r²SCAN+rVV10 run on Sb2STe2 (R-3m) finished: theoretical max. energy gap near EF = 0.257 eV, theoretical highest occupied to lowest unoccupied eigenvalue gap = 0.257 eV
r²SCAN run on rubidium lithium cobalt chloride (Rb2LiCoCl6) (P-3m1), point defect H_i^{×}, 30-atom supercell finished: theoretical max. energy gap near EF = 0.528 eV, theoretical highest occupied to lowest unoccupied eigenvalue gap = 0.000 eV
r²SCAN run on Bi2Se3O10 (C2/c) finished: theoretical max. energy gap near EF = 4.062 eV, theoretical highest occupied to lowest unoccupied eigenvalue gap = 4.062 eV
DD-r²SCANH run on Ruddlesden-Popper Ba2ZrO4 (I4/mmm) finished: theoretical max. energy gap near EF = 5.463 eV, theoretical highest occupied to lowest unoccupied eigenvalue gap = 5.463 eV
DD-r²SCANH run on RbNbAsO5Cl (P4/nmm) finished: theoretical max. energy gap near EF = 6.699 eV, theoretical highest occupied to lowest unoccupied eigenvalue gap = 6.699 eV
HSE run on mercury zinc telluride (Hg7ZnTe8) (Amm2), point defect Va_Hg^{×} (site 4 of 4), 32-atom supercell finished: theoretical max. energy gap near EF = 0.383 eV, theoretical highest occupied to lowest unoccupied eigenvalue gap = 0.000 eV
HSE06+D3(BJ) run on GeSe2 (C2/m), point defect P_Se, sublattice concentration 1/24 finished: theoretical max. energy gap near EF = 1.372 eV, theoretical highest occupied to lowest unoccupied eigenvalue gap = 1.372 eV, total spin magnetic moment of the cell = 1 Bohr magnetons, largest local spin magnetic moment μ_spin = 0.458 Bohr magnetons; vs observed: undoped GeSe2 (amorphous): optical gap = 2.25 eV
BEEF-vdW run on CsNa2H2F (Immm), point defect Va_Na^{×}, 30-atom supercell (remark: doubtful: the moment doesn't fit the electron count, so bands are partly filled on this k-mesh) finished: theoretical max. energy gap near EF = 3.170 eV, theoretical highest occupied to lowest unoccupied eigenvalue gap = 0.000 eV
HSE run on barium strontium indium arsenide (Ba2SrIn2As4) (P-1), point defect Sb_As (3-fold site), sublattice concentration 1/16 finished: theoretical max. energy gap near EF = 0.780 eV, theoretical highest occupied to lowest unoccupied eigenvalue gap = 0.780 eV
r²SCANh+SOC run on Ga2AsSb (Pmn2_1) finished: theoretical max. energy gap near EF = 0.721 eV, theoretical highest occupied to lowest unoccupied eigenvalue gap = 0.721 eV; vs observed: GaAs0.5Sb0.5 (alloy, F-43m): band gap = 0.81 eV
HSE run on iron chromium oxide (FeCr2O4) (Cmcm), point defect Cr_Fe^{×}, 42-atom supercell (remark: doubtful) finished: theoretical max. energy gap near EF = 2.654 eV; vs observed: undoped FeCr2O4 (Fddd): band gap = 2.5 eV (single crystal, 10 K, optical conductivity onset from reflectivity)
DD-RSH-CAM run on Mg2Zn6Sn4SO15 (Cm) finished: theoretical max. energy gap near EF = 3.770 eV, theoretical highest occupied to lowest unoccupied eigenvalue gap = 3.770 eV
PBEsol+D3 run on MgCd3S3Se (Cm) finished: theoretical max. energy gap near EF = 1.123 eV, theoretical highest occupied to lowest unoccupied eigenvalue gap = 1.123 eV
GGA-PBEsol run on Ag2ZnGeTe4 (I-4), point defect Ga_Ge, sublattice concentration 1/4 finished: theoretical max. energy gap near EF = 0.342 eV, theoretical highest occupied to lowest unoccupied eigenvalue gap = 0.000 eV
GGA-PBEsol run on scandium indium aluminum nitride (Sc3InAl4N8) (Pm), point defect Va_N^{×} (site 2 of 8), 48-atom supercell finished: theoretical max. energy gap near EF = 1.252 eV, theoretical highest occupied to lowest unoccupied eigenvalue gap = 0.127 eV
RS-DDH run on scandium copper tin sulfide (ScCuSnS3) (P2_1/m), point defect He_i^{×}, 36-atom supercell (remark: doubtful: the cells may differ in a second way, such as a distortion that only some of them made, so their differences needn't come from the stated change) finished: theoretical max. energy gap near EF = 1.703 eV, theoretical highest occupied to lowest unoccupied eigenvalue gap = 1.703 eV